Simulation summary

PET-OMat-S+D3(BJ) (machine-learned potential) predicts that 1T-PtS2 in P-3m1 (at 4.5 GPa) has a volume of 16.2 A^3/atom. Experiment gives PtS2 (P-3m1) at ambient pressure a volume of 18.26 Å³/atom (diffraction).
r²SCAN gives GaAl2As3 in P3m1 (-1% biaxial strain in the (10-10) plane) a volume of 22.5 A^3/atom.
PET-OMat-S (machine-learned potential) predicts that NiRuTiW in Pmmm has a volume of 14.1 A^3/atom.
r²SCAN gives MgCa2BaSi2O8 in P-3 a volume of 12.4 A^3/atom. When MgCa2BaSi2O8 (P-3) is measured, the volume is 12.38 Å³/atom (diffraction).
HSE gives AlRu3Ti2 in P4/mmm (+3.6% biaxial strain in the (001) plane) a volume of 14.6 A^3/atom.
mBEEF gives Mg3VSe4 in P-43m a volume of 28.3 A^3/atom.
HSE06+D3(BJ) gives SbP3O4F4 in P1 a volume of 15.9 A^3/atom.
GGA-PBEsol gives HgCdSr4As4 in Cm a volume of 27.9 A^3/atom.